Relaxed structures from a DFT study of As on Mo's site in MoSe2 (P63/mmc)

They can include metastable forms and reference structures, such as a clean host or a free molecule. Learned potentials proposed many of the starting structures, and made any amorphous part.

A periodic cell (AsMo17Se36, charge -3), relaxed in r2SCAN+rVV10 with forces of up to 0.15 eV/Å left:
54
Lattice="9.916 0 0 4.958 8.5875 0 0 0 13.0926" pbc="T T T"
Se 1.753 0.843 1.524
Se 9.873 3.969 1.531
Se 4.964 0.945 1.559
Se 8.204 0.919 1.587
Se 3.282 3.805 1.612
Se 6.616 3.805 1.626
Se 4.952 6.682 1.632
Se 8.29 6.704 1.574
Se 11.565 6.698 1.572
Mo 3.353 1.864 3.257
Mo 6.537 1.88 3.255
As 10.33 2.151 3.256
Mo 4.94 4.754 3.26
Mo 11.548 4.828 3.26
Mo 8.246 4.858 3.256
Mo 6.671 7.569 3.262
Mo 9.923 7.643 3.259
Mo 13.168 7.581 3.266
Se 8.203 0.912 4.938
Se 3.281 3.804 4.906
Se 6.62 3.806 4.888
Se 4.951 6.68 4.895
Se 8.293 6.697 4.944
Se 1.758 0.845 4.988
Se 4.968 0.944 4.956
Se 9.87 3.963 4.993
Se 11.56 6.691 4.95
Se 3.306 1.906 8.143
Se 6.614 1.898 8.132
Se 9.914 1.908 8.137
Se 4.958 4.772 8.132
Se 8.259 4.766 8.143
Se 11.565 4.769 8.142
Se 6.601 7.628 8.143
Se 9.914 7.635 8.139
Se 13.219 7.642 8.125
Mo 1.654 0.955 9.8
Mo 4.966 0.956 9.807
Mo 8.266 0.955 9.802
Mo 3.314 3.821 9.803
Mo 6.607 3.808 9.801
Mo 9.916 3.819 9.806
Mo 4.949 6.681 9.805
Mo 8.264 6.683 9.802
Mo 11.575 6.688 9.798
Se 3.301 1.905 11.466
Se 6.617 1.898 11.48
Se 9.915 1.905 11.468
Se 4.96 4.768 11.473
Se 8.253 4.767 11.461
Se 11.569 4.772 11.461
Se 6.603 7.632 11.463
Se 9.916 7.63 11.466
Se 13.216 7.64 11.472

A periodic cell (AsMo17Se36, charge +1), relaxed in HSE06:
54
Lattice="9.916 0 0 4.958 8.5875 0 0 0 13.0926" pbc="T T T"
Se 1.771 0.817 1.573
Se 4.955 0.945 1.591
Se 3.32 3.827 1.615
Se 9.853 3.993 1.578
Se 8.315 6.713 1.589
Se 11.551 6.68 1.592
Se 6.626 3.808 1.66
Se 4.959 6.687 1.655
Se 8.275 0.95 1.851
As 10.518 2.259 3.214
Mo 3.354 1.911 3.263
Mo 6.489 1.877 3.302
Mo 4.962 4.766 3.273
Mo 11.593 4.81 3.264
Mo 8.255 4.88 3.267
Mo 13.136 7.539 3.29
Mo 6.697 7.569 3.263
Mo 9.922 7.641 3.276
Se 8.188 0.915 4.837
Se 1.727 0.826 4.915
Se 3.31 3.821 4.917
Se 6.626 3.826 4.9
Se 9.847 3.948 4.918
Se 4.971 6.683 4.895
Se 8.305 6.707 4.949
Se 4.912 0.94 4.971
Se 11.539 6.657 4.966
Se 3.306 1.91 8.184
Se 6.616 1.906 8.18
Se 9.917 1.909 8.182
Se 4.96 4.773 8.183
Se 8.266 4.771 8.185
Se 11.57 4.77 8.184
Se 6.611 7.635 8.186
Se 9.919 7.636 8.186
Se 13.223 7.638 8.181
Mo 1.657 0.961 9.819
Mo 4.965 0.961 9.817
Mo 8.269 0.959 9.818
Mo 3.312 3.822 9.818
Mo 6.617 3.819 9.816
Mo 9.922 3.82 9.819
Mo 4.962 6.685 9.819
Mo 8.269 6.685 9.818
Mo 11.577 6.685 9.818
Se 9.92 7.636 11.45
Se 3.308 1.911 11.452
Se 6.615 1.907 11.455
Se 9.915 1.908 11.456
Se 4.962 4.771 11.452
Se 8.263 4.771 11.45
Se 11.572 4.772 11.451
Se 6.612 7.634 11.451
Se 13.222 7.639 11.456

A periodic cell (AsMo17Se36, charge +1, net moment 2 μB), relaxed in HSE06:
54
Lattice="9.916 0 0 4.958 8.5875 0 0 0 13.0926" pbc="T T T"
Se 4.965 0.937 1.573
Se 3.283 3.806 1.649
Se 6.618 3.819 1.648
Se 4.962 6.682 1.648
Se 8.298 6.703 1.575
Se 11.553 6.702 1.575
Se 1.72 0.896 1.661
Se 8.204 0.918 1.66
Se 9.902 3.911 1.661
Mo 3.403 1.866 3.268
Mo 6.512 1.88 3.268
As 9.95 1.941 3.282
Mo 4.946 4.761 3.268
Mo 8.242 4.878 3.268
Mo 11.579 4.88 3.268
Mo 6.689 7.561 3.268
Mo 9.926 7.644 3.268
Mo 13.149 7.562 3.267
Se 1.726 0.892 4.882
Se 8.201 0.916 4.88
Se 3.283 3.807 4.886
Se 6.618 3.819 4.887
Se 9.902 3.914 4.881
Se 4.962 6.681 4.887
Se 4.966 0.936 4.963
Se 8.299 6.702 4.961
Se 11.554 6.701 4.96
Se 3.305 1.907 8.181
Se 6.612 1.907 8.181
Se 9.916 1.907 8.181
Se 4.957 4.769 8.183
Se 8.264 4.769 8.182
Se 11.568 4.769 8.181
Se 6.61 7.633 8.183
Se 9.917 7.635 8.185
Se 13.222 7.634 8.181
Mo 1.656 0.958 9.817
Mo 4.962 0.96 9.817
Mo 8.267 0.958 9.817
Mo 3.307 3.819 9.817
Mo 6.615 3.819 9.817
Mo 9.919 3.82 9.816
Mo 4.961 6.683 9.817
Mo 8.266 6.683 9.817
Mo 11.574 6.682 9.817
Se 9.917 7.634 11.448
Se 3.303 1.908 11.453
Se 6.612 1.908 11.453
Se 9.915 1.908 11.452
Se 4.956 4.77 11.45
Se 8.263 4.77 11.45
Se 11.567 4.771 11.452
Se 6.61 7.635 11.452
Se 13.221 7.635 11.453

A periodic cell (AsMo17Se36, charge -1, net moment 2 μB), relaxed in HSE06:
54
Lattice="9.916 0 0 4.958 8.5875 0 0 0 13.0926" pbc="T T T"
Se 1.745 0.845 1.572
Se 4.939 0.946 1.607
Se 8.182 0.904 1.639
Se 3.301 3.817 1.631
Se 9.865 3.958 1.576
Se 8.294 6.703 1.6
Se 11.547 6.671 1.611
Se 6.625 3.802 1.662
Se 4.949 6.698 1.664
Mo 3.334 1.904 3.271
Mo 6.526 1.863 3.273
As 10.345 2.157 3.267
Mo 4.948 4.763 3.272
Mo 11.575 4.794 3.272
Mo 8.257 4.864 3.271
Mo 6.686 7.581 3.272
Mo 9.914 7.637 3.272
Mo 13.138 7.585 3.272
Se 4.938 0.945 4.936
Se 8.18 0.904 4.907
Se 3.3 3.816 4.911
Se 6.625 3.803 4.882
Se 4.949 6.697 4.881
Se 8.295 6.701 4.943
Se 11.547 6.67 4.933
Se 1.746 0.845 4.968
Se 9.865 3.953 4.966
Se 3.298 1.905 8.179
Se 6.605 1.901 8.174
Se 9.907 1.903 8.176
Se 4.951 4.768 8.177
Se 8.255 4.766 8.178
Se 11.561 4.766 8.178
Se 6.601 7.628 8.179
Se 9.909 7.631 8.18
Se 13.214 7.632 8.174
Mo 1.648 0.953 9.814
Mo 4.955 0.956 9.815
Mo 8.258 0.952 9.814
Mo 3.302 3.816 9.814
Mo 6.606 3.813 9.814
Mo 9.912 3.816 9.815
Mo 4.952 6.679 9.815
Mo 8.258 6.678 9.814
Mo 11.568 6.679 9.813
Se 8.254 4.765 11.45
Se 11.562 4.766 11.45
Se 9.91 7.628 11.449
Se 3.297 1.905 11.451
Se 6.606 1.902 11.455
Se 9.907 1.903 11.453
Se 4.952 4.766 11.452
Se 6.602 7.629 11.45
Se 13.213 7.631 11.454

A periodic cell (AsMo17Se36, charge -1), relaxed in HSE06:
54
Lattice="9.916 0 0 4.958 8.5875 0 0 0 13.0926" pbc="T T T"
Se 1.739 0.824 1.613
Se 4.943 0.948 1.598
Se 3.287 3.81 1.635
Se 9.847 3.965 1.614
Se 8.296 6.703 1.598
Se 11.552 6.676 1.606
Se 8.218 0.928 1.7
Se 6.615 3.808 1.66
Se 4.949 6.683 1.659
Mo 3.342 1.885 3.269
Mo 6.532 1.866 3.271
As 10.388 2.186 3.268
Mo 4.944 4.759 3.271
Mo 11.56 4.814 3.271
Mo 8.239 4.869 3.271
Mo 6.678 7.562 3.269
Mo 9.908 7.635 3.271
Mo 13.152 7.588 3.272
Se 8.217 0.924 4.845
Se 1.741 0.824 4.924
Se 4.942 0.947 4.943
Se 3.287 3.809 4.906
Se 6.615 3.807 4.881
Se 9.845 3.96 4.927
Se 4.951 6.682 4.883
Se 8.296 6.702 4.943
Se 11.552 6.675 4.936
Se 3.297 1.904 8.178
Se 6.604 1.901 8.174
Se 9.906 1.902 8.177
Se 4.95 4.766 8.178
Se 8.255 4.765 8.179
Se 11.56 4.765 8.178
Se 6.601 7.628 8.18
Se 9.909 7.631 8.18
Se 13.212 7.632 8.173
Mo 1.647 0.953 9.815
Mo 4.955 0.956 9.816
Mo 8.257 0.952 9.815
Mo 3.3 3.815 9.815
Mo 6.606 3.811 9.815
Mo 9.911 3.815 9.816
Mo 4.95 6.679 9.815
Mo 8.258 6.678 9.815
Mo 11.567 6.678 9.815
Se 3.296 1.904 11.452
Se 6.604 1.901 11.458
Se 9.906 1.903 11.454
Se 4.95 4.766 11.452
Se 8.254 4.765 11.451
Se 11.561 4.766 11.452
Se 6.601 7.629 11.452
Se 9.91 7.629 11.451
Se 13.212 7.631 11.457

A periodic cell (AsMo17Se36, net moment 3 μB), relaxed in HSE06:
54
Lattice="9.916 0 0 4.958 8.5875 0 0 0 13.0926" pbc="T T T"
Se 1.774 0.83 1.562
Se 4.948 0.939 1.592
Se 3.314 3.825 1.63
Se 9.871 3.988 1.565
Se 8.302 6.706 1.6
Se 11.548 6.683 1.597
Se 8.222 0.926 1.748
Se 6.624 3.812 1.656
Se 4.959 6.689 1.658
As 10.483 2.239 3.243
Mo 3.353 1.905 3.271
Mo 6.5 1.887 3.281
Mo 4.961 4.768 3.275
Mo 11.587 4.812 3.272
Mo 8.249 4.864 3.272
Mo 13.148 7.545 3.283
Mo 6.683 7.572 3.273
Mo 9.923 7.641 3.275
Se 8.204 0.915 4.833
Se 3.31 3.821 4.914
Se 6.626 3.816 4.895
Se 4.964 6.687 4.895
Se 8.3 6.702 4.946
Se 1.76 0.838 4.967
Se 4.936 0.937 4.959
Se 9.867 3.967 4.964
Se 11.54 6.672 4.956
Se 3.308 1.911 8.184
Se 6.615 1.907 8.181
Se 9.918 1.91 8.181
Se 4.961 4.773 8.181
Se 8.265 4.772 8.184
Se 11.572 4.771 8.183
Se 6.611 7.634 8.184
Se 9.919 7.636 8.184
Se 13.224 7.638 8.18
Mo 1.658 0.961 9.818
Mo 4.966 0.961 9.819
Mo 8.271 0.96 9.818
Mo 3.313 3.823 9.818
Mo 6.617 3.82 9.817
Mo 9.923 3.821 9.819
Mo 4.963 6.684 9.819
Mo 8.27 6.685 9.818
Mo 11.577 6.685 9.817
Se 3.308 1.911 11.453
Se 6.616 1.908 11.456
Se 9.918 1.909 11.456
Se 4.962 4.772 11.455
Se 8.263 4.771 11.452
Se 11.573 4.772 11.452
Se 6.612 7.634 11.452
Se 9.92 7.635 11.452
Se 13.223 7.638 11.455

A periodic cell (AsMo17Se36, net moment 1 μB), relaxed in HSE06 with forces of up to 0.11 eV/Å left:
54
Lattice="9.916 0 0 4.958 8.5875 0 0 0 13.0926" pbc="T T T"
Se 1.755 0.83 1.597
Se 4.953 0.949 1.606
Se 3.316 3.824 1.623
Se 9.859 3.973 1.601
Se 8.311 6.711 1.587
Se 11.56 6.679 1.609
Se 8.213 0.923 1.699
Se 6.635 3.804 1.666
Se 4.958 6.703 1.667
As 10.426 2.204 3.244
Mo 3.35 1.912 3.268
Mo 6.534 1.855 3.284
Mo 4.96 4.767 3.274
Mo 11.592 4.804 3.269
Mo 8.261 4.884 3.27
Mo 6.704 7.574 3.269
Mo 9.917 7.637 3.275
Mo 13.139 7.592 3.284
Se 1.739 0.834 4.921
Se 4.94 0.948 4.946
Se 8.182 0.905 4.905
Se 3.311 3.821 4.917
Se 6.636 3.809 4.885
Se 9.853 3.951 4.92
Se 4.964 6.7 4.885
Se 11.553 6.669 4.942
Se 8.308 6.708 4.955
Se 3.309 1.911 8.183
Se 6.616 1.908 8.179
Se 9.918 1.909 8.182
Se 4.963 4.774 8.183
Se 8.268 4.772 8.183
Se 11.572 4.772 8.183
Se 6.613 7.636 8.184
Se 9.921 7.637 8.184
Se 13.225 7.637 8.18
Mo 1.659 0.961 9.819
Mo 4.967 0.962 9.819
Mo 8.269 0.959 9.818
Mo 3.313 3.823 9.818
Mo 6.619 3.82 9.818
Mo 9.924 3.822 9.819
Mo 4.963 6.686 9.819
Mo 8.271 6.685 9.819
Mo 11.579 6.685 9.818
Se 3.309 1.912 11.454
Se 6.616 1.908 11.457
Se 9.918 1.91 11.455
Se 4.963 4.773 11.454
Se 8.266 4.772 11.453
Se 11.573 4.773 11.453
Se 6.614 7.637 11.454
Se 9.922 7.636 11.452
Se 13.224 7.638 11.457

A periodic cell (AsMo17Se36, charge +1), relaxed in DD-RSH-CAM:
54
Lattice="9.916 0 0 4.958 8.5875 0 0 0 13.0926" pbc="T T T"
Se 1.776 0.828 1.579
Se 4.982 0.954 1.611
Se 3.331 3.825 1.61
Se 9.838 3.989 1.584
Se 4.973 6.689 1.64
Se 8.315 6.721 1.571
Se 11.536 6.655 1.592
Se 8.247 0.894 1.743
Se 6.643 3.783 1.686
As 10.455 2.23 3.216
Mo 13.136 7.566 3.227
Mo 3.348 1.928 3.261
Mo 4.967 4.768 3.274
Mo 11.606 4.799 3.263
Mo 8.254 4.902 3.268
Mo 6.708 7.556 3.266
Mo 9.913 7.637 3.276
Mo 6.515 1.853 3.357
Se 1.708 0.816 4.909
Se 8.153 0.926 4.9
Se 3.316 3.829 4.92
Se 6.641 3.831 4.914
Se 9.868 3.963 4.918
Se 4.953 6.705 4.874
Se 11.566 6.685 4.944
Se 4.886 0.941 4.966
Se 8.313 6.709 4.968
Se 3.308 1.911 8.185
Se 6.615 1.903 8.178
Se 9.917 1.909 8.183
Se 4.961 4.773 8.186
Se 8.269 4.771 8.184
Se 11.571 4.77 8.184
Se 6.611 7.634 8.187
Se 9.92 7.636 8.188
Se 13.226 7.636 8.184
Mo 1.659 0.962 9.82
Mo 4.968 0.963 9.819
Mo 8.269 0.959 9.818
Mo 3.313 3.822 9.82
Mo 6.619 3.819 9.815
Mo 9.924 3.821 9.821
Mo 4.963 6.687 9.824
Mo 8.271 6.685 9.82
Mo 11.579 6.686 9.82
Se 3.307 1.911 11.455
Se 6.617 1.909 11.455
Se 9.915 1.909 11.456
Se 4.963 4.771 11.454
Se 8.263 4.771 11.452
Se 11.573 4.773 11.454
Se 6.614 7.637 11.454
Se 9.921 7.636 11.452
Se 13.22 7.64 11.461

A periodic cell (AsMo17Se36, charge +1), relaxed in DD-RSH-CAM:
54
Lattice="9.916 0 0 4.958 8.5875 0 0 0 13.0926" pbc="T T T"
Se 1.772 0.816 1.57
Se 4.956 0.945 1.59
Se 3.32 3.827 1.615
Se 9.854 3.995 1.575
Se 8.315 6.713 1.586
Se 11.552 6.682 1.592
Se 6.626 3.807 1.658
Se 4.957 6.687 1.654
Se 8.275 0.952 1.849
As 10.514 2.256 3.213
Mo 3.355 1.911 3.263
Mo 6.49 1.878 3.303
Mo 4.963 4.767 3.274
Mo 11.593 4.811 3.264
Mo 8.252 4.88 3.266
Mo 13.138 7.54 3.292
Mo 6.696 7.567 3.263
Mo 9.922 7.641 3.277
Se 8.187 0.913 4.845
Se 1.728 0.827 4.917
Se 3.31 3.821 4.917
Se 6.626 3.825 4.902
Se 9.847 3.947 4.919
Se 4.971 6.682 4.897
Se 4.913 0.94 4.973
Se 8.305 6.707 4.951
Se 11.538 6.657 4.968
Se 3.305 1.91 8.183
Se 6.616 1.905 8.178
Se 9.916 1.909 8.181
Se 4.96 4.772 8.182
Se 8.266 4.771 8.184
Se 11.57 4.77 8.183
Se 6.61 7.635 8.185
Se 9.919 7.636 8.185
Se 13.223 7.638 8.179
Mo 1.657 0.962 9.819
Mo 4.966 0.962 9.816
Mo 8.269 0.959 9.817
Mo 3.312 3.822 9.817
Mo 6.617 3.819 9.816
Mo 9.923 3.819 9.819
Mo 4.962 6.686 9.819
Mo 8.27 6.685 9.818
Mo 11.577 6.685 9.817
Se 9.92 7.636 11.45
Se 3.308 1.911 11.452
Se 6.616 1.907 11.456
Se 9.915 1.908 11.456
Se 4.962 4.771 11.453
Se 8.262 4.771 11.451
Se 11.572 4.772 11.452
Se 6.611 7.634 11.452
Se 13.222 7.639 11.456

A periodic cell (AsMo17Se36, net moment 1 μB), relaxed in DD-RSH-CAM:
54
Lattice="9.916 0 0 4.958 8.5875 0 0 0 13.0926" pbc="T T T"
Se 1.793 0.824 1.54
Se 9.875 4.016 1.543
Se 4.989 0.954 1.611
Se 3.332 3.832 1.609
Se 8.323 6.719 1.573
Se 11.579 6.708 1.614
Se 6.639 3.792 1.675
Se 4.95 6.705 1.669
Se 8.306 0.971 1.846
As 10.433 2.215 3.13
Mo 3.361 1.916 3.247
Mo 11.603 4.813 3.248
Mo 6.702 7.568 3.25
Mo 6.53 1.865 3.333
Mo 4.969 4.772 3.274
Mo 8.26 4.89 3.253
Mo 9.92 7.641 3.279
Mo 13.151 7.582 3.323
Se 1.694 0.849 4.862
Se 3.31 3.82 4.902
Se 6.642 3.828 4.901
Se 9.854 3.914 4.868
Se 4.981 6.693 4.899
Se 8.306 6.709 4.948
Se 4.916 0.946 4.963
Se 8.125 0.875 5.013
Se 11.544 6.655 4.957
Se 3.313 1.914 8.183
Se 6.62 1.914 8.178
Se 9.925 1.913 8.181
Se 4.968 4.777 8.184
Se 8.274 4.776 8.184
Se 11.577 4.774 8.183
Se 6.619 7.639 8.185
Se 9.925 7.64 8.185
Se 13.231 7.638 8.179
Mo 1.666 0.965 9.821
Mo 4.973 0.967 9.819
Mo 8.275 0.963 9.815
Mo 3.319 3.827 9.819
Mo 6.624 3.823 9.82
Mo 9.93 3.825 9.821
Mo 4.969 6.69 9.822
Mo 8.277 6.689 9.821
Mo 11.585 6.69 9.819
Se 3.315 1.915 11.455
Se 6.623 1.911 11.459
Se 9.921 1.912 11.456
Se 4.968 4.776 11.457
Se 8.271 4.775 11.454
Se 11.58 4.777 11.454
Se 6.619 7.639 11.456
Se 9.928 7.641 11.454
Se 13.228 7.644 11.459

A periodic cell (AsMo17Se36, charge -1), relaxed in DD-RSH-CAM:
54
Lattice="9.916 0 0 4.958 8.5875 0 0 0 13.0926" pbc="T T T"
Se 1.755 0.818 1.56
Se 4.957 0.944 1.583
Se 3.286 3.807 1.612
Se 6.61 3.797 1.645
Se 9.85 3.979 1.562
Se 4.94 6.681 1.645
Se 8.296 6.701 1.579
Se 11.558 6.687 1.593
Se 8.262 0.951 1.757
Mo 3.344 1.878 3.244
As 10.387 2.184 3.2
Mo 11.556 4.813 3.245
Mo 8.236 4.86 3.244
Mo 6.67 7.559 3.242
Mo 6.528 1.865 3.276
Mo 4.94 4.754 3.253
Mo 9.909 7.634 3.256
Mo 13.152 7.582 3.279
Se 1.719 0.826 4.886
Se 4.932 0.94 4.934
Se 8.18 0.9 4.905
Se 3.278 3.802 4.882
Se 6.612 3.811 4.868
Se 9.837 3.935 4.89
Se 4.955 6.674 4.871
Se 8.289 6.697 4.917
Se 11.542 6.665 4.926
Se 3.296 1.903 8.172
Se 6.604 1.9 8.167
Se 9.907 1.902 8.171
Se 4.95 4.765 8.173
Se 8.255 4.764 8.173
Se 11.559 4.764 8.172
Se 6.601 7.627 8.174
Se 9.908 7.629 8.174
Se 13.212 7.631 8.166
Mo 1.648 0.952 9.81
Mo 4.955 0.955 9.81
Mo 8.257 0.951 9.808
Mo 3.3 3.814 9.809
Mo 6.607 3.81 9.81
Mo 9.911 3.815 9.811
Mo 4.95 6.679 9.811
Mo 8.258 6.677 9.811
Mo 11.568 6.678 9.809
Se 3.297 1.903 11.447
Se 9.905 1.901 11.448
Se 4.95 4.765 11.447
Se 8.253 4.764 11.446
Se 11.562 4.766 11.446
Se 6.601 7.628 11.448
Se 9.911 7.629 11.446
Se 6.606 1.899 11.452
Se 13.211 7.632 11.452

A periodic cell (AsMo17Se36, charge -2, net moment 1 μB), relaxed in DD-RSH-CAM:
54
Lattice="9.916 0 0 4.958 8.5875 0 0 0 13.0926" pbc="T T T"
Se 1.75 0.844 1.548
Se 4.947 0.946 1.586
Se 3.288 3.808 1.629
Se 6.619 3.804 1.648
Se 9.871 3.963 1.551
Se 8.296 6.703 1.589
Se 11.555 6.678 1.597
Se 8.214 0.924 1.658
Se 4.95 6.686 1.65
Mo 3.341 1.878 3.258
Mo 6.532 1.869 3.259
As 10.362 2.167 3.254
Mo 4.945 4.758 3.259
Mo 11.555 4.81 3.259
Mo 8.251 4.862 3.258
Mo 6.681 7.571 3.259
Mo 9.922 7.643 3.259
Mo 13.154 7.585 3.263
Se 4.946 0.945 4.931
Se 8.209 0.918 4.871
Se 3.287 3.807 4.888
Se 6.621 3.804 4.868
Se 4.952 6.685 4.871
Se 8.297 6.7 4.928
Se 11.553 6.674 4.923
Se 1.752 0.845 4.964
Se 9.869 3.957 4.966
Se 3.304 1.907 8.164
Se 6.611 1.903 8.159
Se 9.913 1.907 8.163
Se 4.957 4.77 8.163
Se 8.261 4.769 8.165
Se 11.566 4.768 8.164
Se 6.606 7.63 8.164
Se 9.914 7.635 8.165
Se 13.219 7.637 8.157
Mo 1.655 0.955 9.802
Mo 4.961 0.959 9.805
Mo 8.263 0.955 9.803
Mo 3.307 3.818 9.803
Mo 6.613 3.815 9.803
Mo 9.917 3.82 9.804
Mo 4.957 6.683 9.804
Mo 8.263 6.681 9.803
Mo 11.574 6.682 9.801
Se 3.302 1.907 11.443
Se 6.613 1.903 11.448
Se 9.913 1.906 11.443
Se 4.957 4.769 11.443
Se 8.258 4.768 11.441
Se 11.569 4.77 11.441
Se 6.607 7.632 11.442
Se 9.917 7.63 11.44
Se 13.218 7.636 11.446

A periodic cell (AsMo17Se36, charge -3), relaxed in DD-RSH-CAM:
54
Lattice="9.916 0 0 4.958 8.5875 0 0 0 13.0926" pbc="T T T"
Se 1.725 0.905 1.61
Se 4.971 0.948 1.573
Se 8.167 0.896 1.571
Se 3.284 3.807 1.647
Se 6.62 3.824 1.645
Se 9.916 3.921 1.61
Se 8.286 6.699 1.619
Se 11.567 6.707 1.585
Se 4.967 6.679 1.652
Mo 3.394 1.873 3.266
Mo 6.524 1.9 3.263
As 9.891 1.917 3.285
Mo 4.947 4.76 3.268
Mo 8.261 4.838 3.266
Mo 11.576 4.864 3.267
Mo 6.662 7.591 3.269
Mo 13.175 7.564 3.271
Mo 9.935 7.652 3.267
Se 1.734 0.902 4.926
Se 3.284 3.806 4.887
Se 6.622 3.822 4.883
Se 9.914 3.917 4.93
Se 4.966 6.676 4.89
Se 8.288 6.697 4.915
Se 4.977 0.946 4.958
Se 8.167 0.895 4.964
Se 11.566 6.701 4.952
Se 3.307 1.907 8.176
Se 6.614 1.905 8.172
Se 9.917 1.912 8.174
Se 4.96 4.774 8.166
Se 8.263 4.77 8.177
Se 11.567 4.769 8.175
Se 6.605 7.628 8.174
Se 9.917 7.638 8.175
Se 13.225 7.64 8.168
Mo 1.657 0.954 9.814
Mo 4.965 0.962 9.822
Mo 8.269 0.958 9.817
Mo 3.314 3.821 9.817
Mo 6.609 3.816 9.815
Mo 9.919 3.823 9.822
Mo 4.958 6.678 9.82
Mo 8.265 6.683 9.818
Mo 11.578 6.683 9.813
Se 3.303 1.906 11.462
Se 6.619 1.906 11.467
Se 9.92 1.907 11.461
Se 4.963 4.769 11.469
Se 8.256 4.77 11.46
Se 11.571 4.774 11.459
Se 6.609 7.634 11.461
Se 9.921 7.633 11.46
Se 13.222 7.638 11.462

A periodic cell (AsMo17Se36, charge +1, net moment 2 μB), relaxed in DD-RSH-CAM:
54
Lattice="9.916 0 0 4.958 8.5875 0 0 0 13.0926" pbc="T T T"
Se 4.966 0.937 1.571
Se 3.283 3.806 1.649
Se 6.618 3.819 1.646
Se 4.962 6.681 1.646
Se 8.298 6.704 1.574
Se 11.553 6.702 1.573
Se 1.721 0.896 1.657
Se 8.203 0.917 1.655
Se 9.902 3.912 1.657
Mo 3.404 1.866 3.268
Mo 6.512 1.881 3.268
As 9.949 1.941 3.282
Mo 4.947 4.761 3.268
Mo 8.242 4.877 3.268
Mo 11.579 4.88 3.267
Mo 6.687 7.561 3.268
Mo 9.927 7.645 3.268
Mo 13.15 7.562 3.267
Se 1.727 0.892 4.886
Se 8.2 0.916 4.884
Se 3.283 3.807 4.886
Se 6.618 3.819 4.889
Se 9.902 3.915 4.885
Se 4.961 6.681 4.889
Se 4.967 0.936 4.965
Se 8.299 6.702 4.962
Se 11.554 6.701 4.962
Se 3.305 1.906 8.181
Se 6.612 1.906 8.18
Se 9.916 1.907 8.18
Se 4.956 4.769 8.183
Se 8.264 4.769 8.181
Se 11.568 4.769 8.18
Se 6.609 7.633 8.182
Se 9.917 7.634 8.185
Se 13.222 7.634 8.181
Mo 1.656 0.958 9.817
Mo 4.962 0.961 9.817
Mo 8.268 0.958 9.817
Mo 3.307 3.819 9.817
Mo 6.615 3.819 9.816
Mo 9.92 3.82 9.816
Mo 4.961 6.684 9.818
Mo 8.266 6.683 9.817
Mo 11.575 6.682 9.817
Se 9.917 7.634 11.448
Se 3.303 1.908 11.454
Se 6.612 1.908 11.453
Se 9.915 1.908 11.453
Se 4.956 4.77 11.451
Se 8.263 4.77 11.451
Se 11.566 4.771 11.453
Se 6.61 7.635 11.453
Se 13.22 7.635 11.454

A periodic cell (AsMo17Se36, charge -1, net moment 2 μB), relaxed in DD-RSH-CAM:
54
Lattice="9.916 0 0 4.958 8.5875 0 0 0 13.0926" pbc="T T T"
Se 1.746 0.845 1.569
Se 4.939 0.945 1.604
Se 8.183 0.905 1.638
Se 3.3 3.817 1.631
Se 9.865 3.959 1.574
Se 8.295 6.704 1.597
Se 11.547 6.672 1.61
Se 6.625 3.801 1.661
Se 4.948 6.698 1.663
Mo 3.335 1.904 3.27
Mo 6.525 1.863 3.273
As 10.342 2.155 3.267
Mo 4.949 4.763 3.272
Mo 11.575 4.796 3.272
Mo 8.255 4.866 3.271
Mo 6.687 7.579 3.272
Mo 9.914 7.637 3.272
Mo 13.137 7.585 3.272
Se 4.938 0.944 4.938
Se 8.181 0.905 4.908
Se 3.3 3.816 4.912
Se 6.625 3.802 4.883
Se 4.948 6.698 4.881
Se 8.296 6.702 4.946
Se 11.547 6.67 4.934
Se 1.747 0.845 4.971
Se 9.865 3.954 4.968
Se 3.298 1.905 8.178
Se 6.605 1.901 8.173
Se 9.907 1.903 8.175
Se 4.951 4.768 8.176
Se 8.255 4.766 8.178
Se 11.561 4.765 8.177
Se 6.6 7.628 8.178
Se 9.909 7.631 8.179
Se 13.213 7.632 8.172
Mo 1.648 0.954 9.814
Mo 4.956 0.956 9.816
Mo 8.258 0.952 9.814
Mo 3.302 3.816 9.814
Mo 6.607 3.813 9.813
Mo 9.912 3.816 9.815
Mo 4.951 6.68 9.815
Mo 8.258 6.678 9.814
Mo 11.568 6.679 9.813
Se 9.91 7.628 11.449
Se 3.297 1.905 11.452
Se 6.606 1.901 11.456
Se 9.907 1.903 11.453
Se 4.952 4.766 11.453
Se 8.253 4.765 11.45
Se 11.562 4.766 11.451
Se 6.602 7.629 11.451
Se 13.212 7.632 11.456

A periodic cell (AsMo17Se36, charge -1), relaxed in DD-RSH-CAM with forces of up to 0.11 eV/Å left:
54
Lattice="9.916 0 0 4.958 8.5875 0 0 0 13.0926" pbc="T T T"
Se 1.74 0.824 1.612
Se 4.945 0.948 1.595
Se 3.285 3.81 1.634
Se 9.847 3.966 1.614
Se 8.296 6.703 1.598
Se 11.553 6.678 1.604
Se 8.221 0.929 1.703
Se 6.614 3.809 1.659
Se 4.949 6.682 1.658
Mo 3.344 1.884 3.269
Mo 6.531 1.867 3.27
As 10.382 2.183 3.268
Mo 4.944 4.758 3.271
Mo 11.559 4.816 3.271
Mo 8.238 4.868 3.271
Mo 6.676 7.561 3.269
Mo 9.908 7.635 3.271
Mo 13.153 7.586 3.272
Se 8.22 0.926 4.843
Se 1.742 0.823 4.924
Se 4.944 0.947 4.946
Se 3.285 3.809 4.906
Se 6.614 3.808 4.882
Se 9.845 3.961 4.928
Se 4.951 6.681 4.884
Se 8.296 6.703 4.942
Se 11.553 6.676 4.938
Se 3.297 1.904 8.178
Se 6.604 1.9 8.172
Se 9.906 1.902 8.176
Se 4.95 4.766 8.178
Se 8.255 4.765 8.178
Se 11.56 4.765 8.178
Se 6.601 7.628 8.179
Se 9.909 7.631 8.179
Se 13.212 7.632 8.172
Mo 1.647 0.953 9.815
Mo 4.955 0.956 9.816
Mo 8.257 0.952 9.815
Mo 3.3 3.815 9.815
Mo 6.606 3.811 9.815
Mo 9.911 3.815 9.816
Mo 4.95 6.68 9.816
Mo 8.258 6.678 9.816
Mo 11.568 6.678 9.815
Se 3.296 1.903 11.453
Se 6.605 1.9 11.459
Se 9.906 1.903 11.455
Se 4.951 4.766 11.453
Se 8.253 4.765 11.451
Se 11.561 4.766 11.453
Se 6.601 7.629 11.453
Se 9.91 7.629 11.452
Se 13.211 7.632 11.458
